compound, symmetry, system, method, remark, result, lab value
ordered Mg0.4Hg0.2Zn0.4Se, I-4m2, -, "derived from HSE06, and from the study of doping limits (r2SCAN+rVV10, against HSE06's band edges)", -, span between the two doping limits 1.74 eV, -
HfCoAs, Pnma, -, r2SCAN, -, formation energy -0.77 eV/atom, -
Ca2La4CoGe5, P21/m, -, r2SCAN, -, shear modulus 34 GPa; Young's modulus 84 GPa, -
BiInO3, R3c, -, r2SCAN, -, bulk modulus 88 GPa, -
CsSbSe2, P21/c, -, HSE06, -, calculated band gap 2.31 eV, -
Bi2Al8O15, C2/c, -, r2SCAN, -, shear modulus 110 GPa; Young's modulus 274 GPa, -
Zr5Sn4, P63/mcm, -, r2SCAN, -, formation energy -0.65 eV/atom, -
orthorhombic sodium tantalate, Pnma, -, r2SCAN, -, formation energy -2.90 eV/atom, "formation enthalpy -1378 kJ/mol, or -2.856 eV/atom (orthorhombic perovskite, powder, 298 K, oxide melt solution calorimetry with thermochemical cycle)"
CuCdZnTe3, C2/m, -, r2SCAN+rVV10, -, density 6.17 g/cm³; energy above competing phases 96 meV/atom; cohesive energy 2.72 eV/atom; states at Fermi level 0.38 per eV per atom, -
BeAl2O4, Imma, -, QSGW, -, least direct gap by QSGW 9.68 eV, "BeAl2O4 (Pnma): band gap 9.0 eV (single crystal, 300 K, estimate from VUV reflection and luminescence excitation spectra)"
Sc2Pt11Bi4, Amm2, -, r2SCAN, -, density 14.71 g/cm³; energy above competing phases 33 meV/atom; cohesive energy 5.32 eV/atom; states at Fermi level 0.39 per eV per atom, -
Li5CoN3, C2/m, -, r2SCAN, -, formation energy -0.42 eV/atom, -
orthorhombic yttrium tungstate, -, Cu interstitial, "r2SCAN, against HSE06's band edges", -, "defect's donor level, below the conduction-band bottom 1.05 eV; defect's acceptor level, above the valence-band top 5.43 eV; defect's deepest level, from the nearer band edge 1.36 eV", -
SrReO4, Ama2, -, r2SCAN, -, volume 13.6 Å³/atom, -
(100)-oriented CuAsTe surface, Pnma, -, RPBE, -, adsorption energy of O by RPBE 1.48 eV; adsorption energy of OOH by RPBE 4.29 eV; adsorption energy of O less that of OOH by RPBE -2.81 eV, -
(100)-oriented Li3In17N18 surface, Pm, -, r2SCAN, may be polar, surface energy 1.37 J/m2, -
FeCoSi4, P4/mmm, -, r2SCAN, -, largest atomic moment 0.90 μB; magnetisation 0.00 T; size of the spin polarisation at Fermi level 0.00 %; lead of parallel spins over the best other order -13 meV per magnetic atom, -
La6(NH2)2As5, C2/m, -, r2SCAN+D4, -, density 5.58 g/cm³; energy above competing phases 58 meV/atom; states at Fermi level 0.19 per eV per atom, -
MgSiO3 (magnesium metasilicate), P-1, -, r2SCAN, -, volume 10.4 Å³/atom, MgSiO3 (Pbca): volume 10.42 Å³/atom (diffraction)
Cd(OH)Cl (cadmium hydroxychloride), P63mc, "gap: G0W0, wavelength: 589, thickness: 500", G0W0 from r2SCAN, -, calculated band gap by G0W0 to which the spectrum is moved 4.93 eV, -
ordered Mg0.25Cd0.25Zn0.5Se, I-4, -, r2SCAN, -, formation energy -0.97 eV/atom, -
Ba3MgAu5, Pmmn, -, r2SCAN, -, surface energy of the lowest termination of the easiest face 0.34 J/m²; work function of the lowest termination of the easiest face 2.09 eV, -
Cs2NaCrF6, Fm-3m, -, r2SCAN+U, the magnetic order is undecided, magnetic moment 0.30 μB/atom, -
Rb3VO4, Pnma, (011) surface, r2SCAN, -, surface energy 0.30 J/m2, -
Gd2HfO5, Pnma, -, HSE06, -, calculated band gap 5.43 eV, -
WRe2Co, Cmcm, -, r2SCAN, -, volume 13.9 Å³/atom, -
ScHf2N, R-3m, -, r2SCAN, -, volume 16.9 Å³/atom, -
Nb8Co7Ge8, F-43m, -, r2SCAN, -, formation energy -0.43 eV/atom, -
Pd7Se4, P-43m, -, r2SCAN, -, bulk modulus 103 GPa, -
BeGa2GeAs4, I-42m, -, r2SCAN+rVV10, -, formation energy -0.33 eV/atom, -
NiV2O6 (nickel metavanadate), P-1, -, r2SCAN+U, -, capacity on filling it with Li 68 mAh/g, -
(110)-oriented AgAlSnSe4 surface, I-4, -, r2SCAN, -, surface energy 0.49 J/m2, -